Simulation summary

formula & symmetry & case & experiment & functional & remark & result \\
\hline
monoclinic Cu$_{2}$In$_{3}$ & No. 12 & at 2.5 GPa & - & r²SCAN & - & density of states N(E) averaged over approximately E$_{F}$ ± 0.2 eV 0.332 states/eV per atom \\
beta-Ge3N4 & P63/m & - & a = 8.038, c = 3.074 Å (powder); Ge3N4 (hexagonal): density 5.25 g/cm³ (powder, 298 K) & PBEsol & - & lattice parameter along the a axis 8.051 Å; lattice parameter c 3.082 Å; D$_{calc}$ 5.259 g/cm^3; mean NN distance 1.836 Å \\
orthorhombic Hf$_{2}$ZrNbO$_{8}$ & No. 25 & -1% biaxial strain in the (001) plane & - & PBEsol & doubtful: the average over energy may be far from the value at the Fermi level itself, and can even change the other way & density of states N(E) averaged over approximately E$_{F}$ ± 0.4 eV 0.261 states/eV per atom \\
CaHfO2F2 & R3m & -1.6% uniaxial strain along [11-20] & - & PBE & - & E$_{strained}$ − E$_{unstrained}$ 1.163 meV atom⁻¹; σ$_{uniaxial}$ (tensile > 0) -1.940 GPa \\
HfZrSe4 & - & sheet, +2.4% uniaxial strain in its plane, at right angles to a shortest lattice vector, other dimensions held & - & PBE & doubtful & electron band mass 0.32 mₑ \\
ZrTiO4 & Cmmm & +1% biaxial strain in the (001) plane & - & LDA & doubtful & electron band mass 0.86 mₑ \\
ErNbO4 & I-4m2 & +4.5% biaxial strain in the (001) plane & - & SevenNet-0 (machine-learned potential) & - & mean atomic volume 15.5 Å³/atom \\
trigonal ordered GaSe$_{0.25}$S$_{0.75}$ & No. 164 & P-3m1 order with 17% unlike pairs & - & rev-vdW-DF2 & - & orientationally averaged effective hole mass (harmonic average) 0.317 mₑ \\
Fe5Co3 & Im-3m & - & - & r²SCAN+rVV10 & - & density of states N(E) averaged over approximately E$_{F}$ ± 0.2 eV 0.234 states/eV per atom; spin polarization ratio near the Fermi energy 11.75 %; maximum spin magnetic moment on a single atom 2.853 μB \\
TiW2B6 & R-3m & on the lattice of TiMn2B6 & - & PBEsol & - & calculated bandgap 0.00 eV \\
monoclinic Y$_{2}$ScBN$_{4}$ & No. 8 & - & - & r²SCAN+rVV10 & doubtful: it relaxed to a cell whose proportions differ from the given one's by over 8% & mean atomic volume 16.2 Å³/atom \\
hexagonal Mg$_{7}$Li & No. 187 & -1.5% biaxial strain in the (0001) plane, other dimensions held & - & PBE+D4 & - & density of states N(E) averaged over approximately E$_{F}$ ± 0.2 eV 0.385 states/eV per atom; E$_{strained}$ − E$_{unstrained}$ 2.918 meV atom⁻¹; mean in-plane stress σ$_{∥}$ (positive = tensile) -1.427 GPa \\
cubic Co$_{3}$Au & No. 221 & - & - & AM05 & - & net magnetization 1.26 μ_B/atom \\
Si$_{3}$C$_{5}$ & - & freestanding sheet & - & HSE06 & doubtful & valence band maximum below the vacuum level 5.46 eV \\
CsCl-type CsAu & Pm-3m & at 4 GPa & - & PBE & - & electron band mass 0.20 mₑ \\
orthorhombic Ag$_{2}$FBr & No. 38 & - & - & PET-MAD-S 1.6 (machine-learned potential) & without LO-TO splitting & highest-frequency Γ mode without LO–TO splitting 181 cm⁻¹ \\
rhombohedral Zn$_{3}$InGaO$_{6}$ & No. 160 & +1.5% uniaxial strain along [0001] & unstrained Zn3InGaO6 (R-3m): electron mass 0.2 m_e (Seebeck coefficient against carrier density) & PBE+D3(BJ) & - & electron band mass 0.16 mₑ \\
monoclinic HfO2 & P21/c & +3% uniaxial strain along [100], other dimensions held & unstrained HfO2 (monoclinic, P21/c): smallest direct gap 5.61 eV (powder, 300 K, diffuse reflectance) & TPSS & - & calculated minimum direct band gap 4.049 eV \\
gamma-SnF2 & P41212 & +4.5% uniaxial strain along [001] & - & PET-OMat-S (machine-learned potential) & - & E$_{strained}$ − E$_{unstrained}$ 1.982 meV atom⁻¹; σ$_{uniaxial}$ (tensile > 0) 0.636 GPa \\
trigonal In$_{3}$Ga$_{2}$BN$_{6}$ & No. 156 & - & - & PET-OMAD-S (machine-learned potential) & - & lowest optical phonon frequency at Γ (imaginary shown as negative) -164.4 cm⁻¹ \\
YBa2Cu3O7 & Pmmm & +1% uniaxial strain along [100] & - & PBEsol & - & E$_{strained}$ − E$_{unstrained}$ 0.399 meV atom⁻¹; σ$_{uniaxial}$ (tensile > 0) 1.364 GPa \\
tetragonal lead titanate & - & +1.6% biaxial strain in the (001) plane, other dimensions held & - & PET-MAD-S 1.6 (machine-learned potential) & - & lowest optical phonon frequency at Γ (imaginary shown as negative) 90.39 cm⁻¹ \\
MoNbSeTe3 & P3m1 & - & - & r²SCAN & - & calculated bandgap 0.00 eV \\
tetragonal Sr$_{2}$HfSnO$_{6}$ & No. 83 & -1% biaxial strain in the (001) plane & - & PBEsol & - & mean atomic volume 13.2 Å³/atom \\
trigonal selenium & - & - & volume 27.10 Å³/atom (diffraction) & SevenNet-l3i5 (machine-learned potential) & doubtful: it relaxed to a cell whose proportions differ from the given one's by over 8% & mean atomic volume 34.8 Å³/atom \\
monoclinic GaSiGe$_{2}$ & No. 3 & - & - & PET-OMat-S (machine-learned potential) & - & lowest optical phonon frequency at Γ (imaginary shown as negative) 35.25 cm⁻¹ \\
zinc-blende CdS & F-43m & - & volume 24.81 Å³/atom (diffraction) & rSCAN & - & mean atomic volume 25.2 Å³/atom \\
monoclinic ordered W$_{0.25}$Mo$_{0.75}$Se$_{0.25}$Te$_{1.75}$ & No. 6 & - & - & optB88-vdW & - & calculated bandgap 0.00 eV \\
trigonal ordered In$_{0.5}$Al$_{0.5}$YN$_{2}$ & No. 156 & -1% biaxial strain in the (0001) plane & - & HSE06@PBE & - & calculated minimum direct band gap 2.130 eV \\
orthorhombic ordered GaP$_{0.25}$As$_{0.5}$Sb$_{0.25}$ & No. 38 & +2% uniaxial strain along [010] & - & PBEsol & - & calculated bandgap 0.00 eV \\
tetragonal ordered Sc$_{0.5}$Al$_{0.5}$N & No. 123 & - & - & PW91 & - & elastic stiffness c33 375.9 GPa; elastic stiffness c44 199.7 GPa \\
Zn7S4Se3 & R3m & - & - & MACE-MPA-0 (machine-learned potential) & - & mean atomic volume 21.7 Å³/atom \\